Q: What does optB86b-vdW give for Tl2TeBr6 in P4/mnc?
A: The theoretical E_gap is 1.9 eV.
When it is measured, the optical gap is 2.06 eV (optical).

Q: What does r²SCANh give for orthorhombic perovskite GaLaO3 (r²SCAN-relaxed geometry)?
A: The theoretical E_g^dir is 5.40 eV.
When it is measured, the band gap is 4.4 eV (orthorhombic perovskite).

Q: What does DFT-HSE06 give for CdCs2Ge3S8 in P212121 (lattice parameters and atomic positions from r2SCAN+rVV10)?
A: The theoretical E_gap is 3.4 eV.
As measured, it has a band gap of 3.38 eV (orthorhombic).

Q: What does r²SCAN+rVV10 give for IrS2 in Pnma?
A: The E_form is -0.5 eV/atom.
Measurements on IrS2 (Pnma) find a formation enthalpy of -138 kJ/mol.

Task: estimate the MS2 result for B20 OsSi.
Answer: theoretical E_gap 0.5 eV
In the lab, it shows a band gap of 0.34 eV (direct).

Task: estimate the r²SCAN+D3 result for B2S3-I.
Answer: mean atomic volume 20 A^3/atom
As measured, it has a volume of 20.04 Å³/atom (diffraction).

Q: What does r²SCAN+D3 give for GaN (remark: of the electrons alone, at long wavelengths)?
A: The n is 2.32 and the birefringence Δn is 0.0343.
Experimentally, it has a refractive index of 2.5 (wurtzite).

Task: estimate the BLYP result for CaI2 in P-3m1 (remark: it relaxed far from the starting structure).
Answer: E_form -1.8 eV/atom
In the lab, it shows a formation enthalpy of -127.8 kcal/mol, or -1.847 eV/atom.

Task: estimate the PBE0 result for SeO2 in P42/mbc.
Answer: E_form -0.6 eV/atom
Measurements on it find a formation enthalpy of -225.1 kJ/mol (tetragonal, 298 K).

Q: What does HLE17 give for Ti2SrBaO6 in Fm-3m (r²SCAN-relaxed geometry)?
A: The theoretical E_g^dir is 1.98 eV.
When Ti2SrBaO6 (alloy, Pm-3m) is measured, the smallest direct gap is 3.96 eV (film, optical transmittance).

Task: estimate the rVV10 result for NaCl-type CaSe.
Answer: TO(Γ) frequency 175 cm⁻¹
Experimentally, CaSe (Fm-3m) has a zone-centre TO phonon of 168 cm⁻¹.

Q: What does vdW-DF2 give for diamond (C)?
A: The stiffness matrix element C33 is 1018 GPa, the stiffness matrix element C44 is 522 GPa and the stiffness matrix element C66 is 522 GPa.
Experimentally, it has a C44 of 577.4 GPa (cubic, 298 K).